Within SevenNet-l3i5 (machine-learned potential), tetragonal O6Pb2SnTi in P4/mmm is found to have a minimum optical phonon frequency ω_min at the Γ point (imaginary modes negative) of -203.0 cm^-1. Within DFT (LDA), tetragonal CuPt in P4/mmm (at 1.5 GPa) is found to have an avg. Fermi velocity vF of 4.036 10⁵ m/s. Within DFT-PBEsol, tetragonal Ba2Ca2O8Pd3Zn in P4/mmm is found to have a volume per atom of 15 Å3/atom. Within GW (G0W0@PBE), trigonal BeCd2S2Se in P3m1 is found to have a theoretical E_gap of 1.6 eV. Cu2TlS2 in I4/mmm was studied in SevenNet-0 (machine-learned potential), where its volume per atom equals 19 Å3/atom. When it is measured, the volume is 19.09 Å³/atom (diffraction). Within GW (G0W0@PBE), cubic BN in F-43m (+2% biaxial strain in the (001) plane) is found to have a theoretical lowest direct bandgap of 10.48 eV. Experimentally, BN (hexagonal (layered), P63/mmc) has a smallest direct gap of 6.42 eV (film, 300 K, photocurrent excitation spectroscopy). Within DFT (LDA), trigonal C2Ge5Pb in P3m1 (at 1 GPa) is found to have a density of electronic states g(E) within roughly 0.4 eV on either side of the Fermi level of 0.198 states/eV per atom. Within rVV10, hexagonal BiClTe in P6_3mc (+0.75% uniaxial strain along [0001]) is found to have a volume per atom of 34 Å3/atom. tetragonal InN4Sc3 in P4/mmm (-2% uniaxial strain along [100]) was studied in DFT-PBEsol, where its minimum optical phonon frequency ω_min at the Γ point (imaginary modes negative) equals 115.0 cm^-1. Within DFT (LDA), SmTe in Fm-3m is found to have a ΔEf of -1.7 eV per atom. rhombohedral Ag2Li4SiZn in R3m was studied in revTPSS, where its density of electronic states g(E) within roughly 0.2 eV on either side of the Fermi level equals 0.255 states/eV per atom. Within optB86b-vdW, tetragonal Al2FeRu in P4/mmm (at 2 GPa) is found to have a density of electronic states g(E) within roughly 0.2 eV on either side of the Fermi level of 0.949 states/eV per atom, an avg. Fermi velocity vF of 3.479 10⁵ m/s and a spin polarization ratio near the Fermi energy of -46.28 %.